With GGA-PBE, we obtain for BaO$_{9}$Sr$_{2}$Ti$_{3}$ (P$\bar{3}$m1, no. 164) a cell volume per atom of 12.6 A^3/atom.

With MACE-MPA-0 (machine-learned potential), we obtain for Ga$_{10}$Ni$_{2}$ScY (Pmmm, no. 47) a Hill shear modulus of 48.58 GPa, a Young's modulus (Voigt–Reuss–Hill average) of 123.0 GPa, a VRH Poisson's ratio of 0.266, a longitudinal wave velocity of the polycrystalline aggregate of 4.817 km/s, a speed of sound (shear waves, polycrystal) of 2.718 km/s and a Debye temperature (elastic) of 349.4 K.

With GGA-PBEsol, we obtain for BrCl$_{2}$Na$_{3}$ (I4/mmm, no. 139) (+2% biaxial strain parallel to (110)) an ε$_{zz}$ (z normal to the (110) plane) of -0.807 %.

With GGA-PBE, we obtain for PbGeTi2O6 (I4mm) a lattice constant a of 5.356 Å, a lattice constant c of 9.751 Å, a crystal density of 5.598 g/cm^3, an average nearest-neighbour interatomic distance of 1.952 Å, a minimum distance from Ti to its nearest neighbors of 1.715 Å and a longest Ti bond length in the first coordination shell of 1.715 Å.

With GGA-PBE, we obtain for As$_{4}$Si$_{3}$ (P6$_{3}$/m, no. 176) a cell volume per atom of 25.5 A^3/atom.

Calculations on a sheet of Bi$_{2}$Se$_{2}$Te with HSE06@PBE (remark: doubtful) yield an ionization energy of 6.23 eV.

In experiments on unstrained CoFe (phase not stated), the band gap is 0 eV (metallic, no gap). With WC, we obtain for CoFe (Pm$\bar{3}$m, no. 221) (-2% uniaxial strain parallel to [111]) a calculated energy gap of 0.00 eV.

Calculations on Ba$_{2}$FeMnO$_{6}$ (P4/mmm, no. 123) with DFT-LDA yield a DOS within ~0.2 eV of E$_{F}$ of 0.389 states/eV per atom, a spin polarisation near the Fermi level of 51.83 % and a maximum atom-resolved spin moment of 2.982 Bohr magnetons.

Calculations on NbO$_{4}$Ti (I$\bar{4}$m2, no. 119) (+1.2% biaxial strain parallel to (001)) with MACE-MPA-0 (machine-learned potential) yield a strain energy E$_{s}$ of 3.124 meV per atom and a direction-averaged in-plane stress σ$_{ip}$ (positive for tension) of 3.265 GPa.

In experiments on unstrained LiCl (Fm-3m), the electronic permittivity is 2.78. In experiments on unstrained LiCl (NaCl type, Fm-3m), the refractive index is 1.662 (at 589 nm, 291 K). Calculations on rock-salt LiCl (Fm-3m) (+4.5% biaxial strain in the (110) plane) with GGA-PBEsol yield a lowest zone-center optical phonon frequency (negative if imaginary) of 105.4 1/cm, an orientationally averaged electronic relative permittivity ε$_{r}$,∞ of 2.993 and a mean long-wavelength refractive index of 1.730.

Calculations on AuO2 (I41/amd) with MACE-MPA-0 (machine-learned potential) yield a lowest zone-center optical phonon frequency (negative if imaginary) of 118.2 1/cm.

Calculations on Hf$_{4}$PtSi$_{3}$ (Pm, no. 6) with GGA-PBE yield a cell volume per atom of 17.9 A^3/atom.

Calculations on Mo4S3Se2Te3 (Pm) (+3% biaxial strain in the (001) plane) with HSE06@PBE yield a calculated smallest valence-to-conduction band gap at the same k-point of 1.386 eV.

With HSE06@PBE, we obtain for F$_{4}$MgZn (Cmmm, no. 65) (-0.8% uniaxial strain parallel to [010]) a calculated smallest valence-to-conduction band gap at the same k-point of 7.809 eV.

Calculations on GaVO4 (Cmmm) with rSCAN yield a cell volume per atom of 9.8 A^3/atom.

Calculations on CdMg$_{2}$O$_{4}$Zn (P4/mmm, no. 123) (-3% biaxial strain parallel to (001)) with GGA-PBEsol (remark: without LO-TO splitting) yield an ω$_{max}$(Γ) of 632 1/cm.

With WC, we obtain for MoO$_{6}$W (P2$_{1}$, no. 4) (+0.8% biaxial strain parallel to (001)) a strain energy E$_{s}$ of 0.849 meV per atom and a direction-averaged in-plane stress σ$_{ip}$ (positive for tension) of 1.207 GPa.

Calculations on NbTiS4 (P-6m2) (+3.38% shear strain between [11-20] and [1-100]) with PBE+D3(BJ) yield a DOS within ~0.2 eV of E$_{F}$ of 0.535 states/eV per atom, a strain energy E$_{s}$ of 3.906 meV per atom and a τ$_{shear}$ of 1.967 GPa.

With HSE06@PBE, we obtain for barium indium tantalate (P4/mmm, no. 123) (-1.5% biaxial strain parallel to (110)) a calculated smallest valence-to-conduction band gap at the same k-point of 3.702 eV.

Calculations on CdSe$_{5}$Zn$_{4}$ (R3m, no. 160) (-0.5% biaxial strain parallel to (0001)) with GGA-PBEsol yield a lattice constant a of 4.021 Å, a lattice constant c of 50.02 Å, a crystal density of 5.468 g/cm^3, an average nearest-neighbour interatomic distance of 2.453 Å, a minimum distance from Se to its nearest neighbors of 2.431 Å and a longest Se bond length in the first coordination shell of 2.618 Å.

When PbHfO3 (perovskite, Pbam) at ambient pressure is measured, the band gap is 3.4 eV (optical measurement). Calculations on cubic lead hafnium oxide (Pm$\bar{3}$m, no. 221) (at 2 GPa) with GGA-PBE yield a calculated smallest valence-to-conduction band gap at the same k-point of 2.483 eV.

Calculations on Co$_{2}$O$_{4}$PtSn (C2/m, no. 12) (-0.8% biaxial strain parallel to (001)) with GGA-PBEsol yield a lattice constant a of 12.36 Å, a b-axis lattice constant of 2.876 Å, a lattice constant c of 4.860 Å, a crystal density of 9.604 g/cm^3, an average nearest-neighbour interatomic distance of 1.941 Å and a minimum distance from Co to its nearest neighbors of 1.876 Å.

With DFT-LDA, we obtain for AlB$_{3}$N$_{2}$P$_{2}$ (P3m1, no. 156) a cell volume per atom of 9.7 A^3/atom.

Calculations on GeO$_{8}$Si$_{2}$Sn (Immm, no. 71) with mBJ yield a directionally averaged hole effective mass (harmonic mean) of 1.642 m₀.